Simulation summary

Within r²SCAN+D4, rhombohedral Sb is found to have a V/N of 30.8 A^3/atom. In experiments on it, the volume is 30.14 Å³/atom (diffraction). Nd2Tb4O10 [Cm] was studied in r2SCAN, where its density equals 7.91 g/cm^3 and its energy relative to the most stable decomposition products equals 47 meV/atom.